Computed values

r2SCAN gives a phosphorus dopant on a selenium site (P_Se) in Cd3S2Se (I-4m2, no. 119) (1 in 5) a computed widest gap near the Fermi level of 1.098 eV and a computed gap between filled and empty levels of 0.000 eV.
LDA gives a silicon dopant on an antimony site (Si_Sb) in ordered AlAs0.5Sb0.5 (R3m, no. 160) (25% Si) a computed widest gap near the Fermi level of 0.477 eV and a computed gap between filled and empty levels of 0.000 eV.
PBE gives a freestanding sheet of Sb4PTe5 (middle pair) a computed widest gap near the Fermi level of 0.789 eV and a computed gap between filled and empty levels of 0.000 eV.
HSE06@PBE predicts that As substituting for Se in a sheet of GaSe (5.56% As) has a computed widest gap near the Fermi level of 1.527 eV, a computed gap between filled and empty levels of 0.550 eV, a net spin moment of the cell of 1 μB and a largest spin moment on one atom of 0.165 μB.
Measurements on In0.25Ga0.75N (alloy, wurtzite, P63mc) find a band gap of 2.71 eV (film, spectroscopic ellipsometry). PBEsol0 predicts that an iron dopant on a gallium site (Fe_Ga) (site 3 of 3) in ordered In0.25Ga0.75N (P3m1, no. 156) (1 in 12) has a computed widest gap near the Fermi level of 2.510 eV, a computed gap between filled and empty levels of 2.510 eV, a net spin moment of the cell of 5 μB and a largest spin moment on one atom of 4.015 μB.
PW91 predicts that GaY2N3 (P3m1, no. 156) has a computed widest gap near the Fermi level of 1.005 eV and a computed gap between filled and empty levels of 1.005 eV.
HSE06@PBE predicts that a neutral sulfur self-interstitial (S_i) in ordered Mg0.5Cd0.5S (I-42d, no. 122) (32-atom cell) has a computed widest gap near the Fermi level of 2.462 eV and a computed gap between filled and empty levels of 2.462 eV.
In the lab, In0.5Al0.5N (alloy, wurtzite, P63mc) shows an optical gap of 2.56 eV (film, sputtered on sapphire, degenerate n-type 10^20-10^21 cm-3, Burstein-Moss shifted). PBE gives ordered In0.5Al0.5N (I-42d, no. 122) a computed widest gap near the Fermi level of 1.298 eV and a computed gap between filled and empty levels of 1.298 eV.
PBEsol predicts that a neutral germanium vacancy (V_Ge) (6-fold site) in SnGe2SeTe2 (P3m1, no. 156) (24-atom cell) has a computed widest gap near the Fermi level of 0.565 eV and a computed gap between filled and empty levels of 0.000 eV.
r2SCAN predicts that a barium dopant on a sodium site (Ba_Na) in monoclinic caustic soda (25% Ba) has a computed widest gap near the Fermi level of 2.389 eV and a computed gap between filled and empty levels of 0.000 eV.
In the lab, KTa0.5Nb0.5O3 (alloy) shows a band gap of 3.6 eV. PBE predicts that K2TaNbO6 (P4/mmm, no. 123) has a computed widest gap near the Fermi level of 1.810 eV and a computed gap between filled and empty levels of 1.810 eV.
PBE predicts that Pb substituting for Li (3-fold site) in Li2HfWO6 (R3) (1 in 8) has a computed widest gap near the Fermi level of 2.144 eV and a computed gap between filled and empty levels of 0.000 eV.
r2SCAN predicts that N substituting for O in NaReO4 (I41/a) (12.5% N) has a computed widest gap near the Fermi level of 2.073 eV and a computed gap between filled and empty levels of 0.821 eV.
When unstrained SiC (4H, P63mc) is measured, the band gap is 3.2 eV (298 K). PBE+D3 gives 4H-carborundum (under -1.5% of biaxial strain in the (0001) plane) a computed widest gap near the Fermi level of 2.097 eV and a computed gap between filled and empty levels of 2.097 eV.
HSE06@PBE predicts that Ga2AlSb3 (Cm) has a computed widest gap near the Fermi level of 1.199 eV and a computed gap between filled and empty levels of 1.199 eV.
LDA gives neutral aluminum on the indium site (Al_In) (4-fold site) in In2GaAlO6 (Cm, no. 8) (30-atom cell) a computed widest gap near the Fermi level of 1.515 eV and a computed gap between filled and empty levels of 1.515 eV.